According to LDA, MgCu in P4/mmm, #123 (lattice fixed to that of MgNi) (remark: without LO-TO splitting) has a top optical phonon of 306 cm⁻¹.

According to PET-OMat-S (machine-learned potential), vacancy-ordered double perovskite Cs₂HfI₆ (remark: without LO-TO splitting) has a top optical phonon of 143 cm⁻¹.

At the SevenNet-l3i5 (machine-learned potential) level, MgSc3O in Pm-3m (remark: without LO-TO splitting) shows a top optical phonon of 303 cm⁻¹.

According to PBEsol, K2TaSCl5 in I4mm (remark: without LO-TO splitting) has a top optical phonon of 465 cm⁻¹.

According to MACE-MPA-0 (machine-learned potential), VAu in P4/nmm, #129 (at 8 gigapascals) (remark: without LO-TO splitting) has a top optical phonon of 191 cm⁻¹.

According to PBEsol, Mg5Y in Cmmm (remark: without LO-TO splitting) has a top optical phonon of 234 cm⁻¹.

According to r2SCAN, Sc₄PAsBi₂ in P2/m, #10 (remark: without LO-TO splitting) has a top optical phonon of 280 cm⁻¹.

Experiment gives unstrained CeO2 (cubic fluorite, Fm-3m) a highest zone-centre phonon of 464 cm⁻¹ (ceramic, 300 K, Raman scattering). According to PBEsol, ceria (CeO₂) in Fm-3m, #225 (-1.5% strain applied along the [001] axis) (remark: without LO-TO splitting) has a top optical phonon of 459 cm⁻¹.

At the LDA level, Au₂BrI in P-42₁m, #113 (remark: without LO-TO splitting) shows a top optical phonon of 233 cm⁻¹.

According to PET-OMAD-S (machine-learned potential), Ga₃Al₂N₄P in R3m, #160 ((10-10)-plane biaxial strain: -0.5%) (remark: without LO-TO splitting) has a top optical phonon of 746 cm⁻¹.

At the PET-MAD-S 1.6 (machine-learned potential) level, Pd₄SnBi in F-43m, #216 (lattice fixed to that of Ag₄SnBi) (remark: without LO-TO splitting) shows a top optical phonon of 194 cm⁻¹.

At the r2SCAN level, SrSbBiO₆ in P312, #149 (+1.5% strain applied along the [11-20] axis) (remark: without LO-TO splitting) shows a top optical phonon of 640 cm⁻¹.

According to CHGNet 0.3.0 (machine-learned potential), Rb₂CsKAg₄S₄ in C2/m, #12 ((100)-plane biaxial strain: +1%) (remark: without LO-TO splitting) has a top optical phonon of 190 cm⁻¹.

At the r2SCAN level, TiSiO₄ in Cmmm, #65 (at 15 gigapascals) (remark: without LO-TO splitting) shows a top optical phonon of 938 cm⁻¹.

At the r2SCAN+D3(BJ) level, HfSn2S6 in P-31m (remark: without LO-TO splitting) shows a top optical phonon of 332 cm⁻¹.

According to PBEsol, VMo5Ge2 in P-4m2 (remark: without LO-TO splitting) has a top optical phonon of 290 cm⁻¹.

According to r2SCAN, Lu₄Ir₂AgAuC₂ in I4/mmm, #139 (shear strain of +2.25% between the [100] and [001] directions) (remark: without LO-TO splitting) has a top optical phonon of 996 cm⁻¹.

At the HSE06 level, γ-TiCu in P4/nmm (+2.4% biaxial strain in the (100) plane, other dimensions held) (remark: without LO-TO splitting) shows a top optical phonon of 300 cm⁻¹.

At the PET-OMat-S (machine-learned potential) level, CsNa2As in Fm-3m (remark: without LO-TO splitting) shows a top optical phonon of 133 cm⁻¹.

According to PBEsol, TaNbAsP in Pmm2, #25 ((001)-plane biaxial strain: -1%) (remark: without LO-TO splitting) has a top optical phonon of 389 cm⁻¹.

According to r2SCAN, AgPbAsO4 in P-1 (remark: without LO-TO splitting) has a top optical phonon of 805 cm⁻¹.

At the SevenNet-0 (machine-learned potential) level, Li₄CdN₂ in R-3m, #166 (remark: without LO-TO splitting) shows a top optical phonon of 579 cm⁻¹.

At the optB88-vdW level, Cd₂Ag₃ in Immm, #71 (remark: without LO-TO splitting) shows a top optical phonon of 150 cm⁻¹.

According to r2SCAN, TaVTi₄Ga₂ in I4/mmm, #139 ((001)-plane biaxial strain: -2%) (remark: without LO-TO splitting) has a top optical phonon of 277 cm⁻¹.

At the HISS level, InRh₂NiC in P4/mmm, #123 (remark: without LO-TO splitting) shows a top optical phonon of 470 cm⁻¹.

At the r2SCAN level, Ba₃Ga₂O₆ in I4/mmm, #139 (lattice fixed to that of Sr₃Ga₂O₆) (remark: without LO-TO splitting) shows a top optical phonon of 694 cm⁻¹.

According to rVV10, Sn₄S₅Se₃ in Pm, #6 (remark: without LO-TO splitting) has a top optical phonon of 305 cm⁻¹.

According to PBEsol, RbNbSe₃ in Cmc2₁, #36 (+2% (001) biaxial strain, out-of-plane dimension fixed) (remark: without LO-TO splitting) has a top optical phonon of 313 cm⁻¹.

According to PBEsol, Cu₃Ga in Fm-3m, #225 (remark: without LO-TO splitting) has a top optical phonon of 218 cm⁻¹.

According to r2SCAN, BeMg₄Se₅ in I-4, #82 (lattice fixed to that of BeCd₄Se₅) (remark: without LO-TO splitting) has a top optical phonon of 390 cm⁻¹.

At the MACE-MPA-0 (machine-learned potential) level, CdZn₄O₅ in R3m, #160 (+3% (0001) biaxial strain, out-of-plane dimension fixed) (remark: without LO-TO splitting) shows a top optical phonon of 502 cm⁻¹.

At the r2SCAN level, MgCd₄S₂Se₃ in Imm2, #44 ((001)-plane biaxial strain: +1.5%) (remark: without LO-TO splitting) shows a top optical phonon of 322 cm⁻¹.